Calculated properties

Task: estimate the SevenNet-0 (machine-learned potential) result for the B_C defect (site 1 of 4) in Si2C [Cm] (site fraction 1/12) (remark: doubtful: it relaxed to a cell whose proportions differ from the given one's by over 8%).
Answer: energy of substitution -0.98 eV

In experiments on RbBr (Fm-3m), the volume is 40.65 Å³/atom (diffraction).
Task: estimate the HSE06 result for RbBr [R3m].
Answer: cell volume per atom 42.4 Å³ per atom

Task: estimate the r²SCAN+SOC result for WMn2 [P6_3/mmc].
Answer: density of states N(E) averaged over approximately EF ± 0.4 eV 1.177 states/eV per atom

Q: What does mBEEF give for TiNbSi [Ima2]?
A: The ΔEf is -0.63 eV per atom.

Q: What does HSE06 give for the (10-10) MgScPt surface [P-62m] (6.1 Å thick layer)?
A: The calculated VBM–CBM gap is 0.00 eV.

Q: What does PBEsol+DMFT give for L12 CrPt3 [Pm-3m]?
A: The largest screened d-shell local moment in the paramagnetic phase is 3.505 μ_B and the maximum short-time (τ = 0) d-shell moment is 3.754 μ_B.

Task: estimate the r2SCAN result for LaFe2PN [Cmcm].
Answer: unit cell dimension a 3.772 Å, b 10.56 Å, c 6.724 Å, theoretical density 7.332 g/cm^3, average distance from each atom to its closest neighbor 2.059 Å and average nearest-neighbor distance around P (CN = 6) 2.372 Å

Q: What does PBEsol give for the Co_Ni defect in Nb5Ni4P4 [P-1] (site fraction 1/8)?
A: The energy of substitution is 0.17 eV.

Task: estimate the rVV10 result for a substitutional vanadium impurity at the Hf site in HfZr2SnSe8 [P-3m1] (site fraction 1/4).
Answer: energy of substitution 2.49 eV

Q: What does LDA give for the neutral Co_Cl defect (site 1 of 2) in Sc7CoCl12 [R-3] (supercell of 40 atoms)?
A: The net spin magnetic moment per cell is 0.000 μ_B and the max. atomic spin moment ms is 0.000 μ_B.

Q: What does PBEsol give for the neutral V_In defect in Ni5InP [P4/mmm] (supercell size: 28 atoms, reference: pure elements)?
A: The formation enthalpy is 3.22 eV.

Q: What does SCAN0 give for NaZnSeH [R-3m]?
A: The calculated largest energy gap near the Fermi level is 4.311 eV and the calculated gap between the highest occupied and lowest unoccupied levels is 4.311 eV.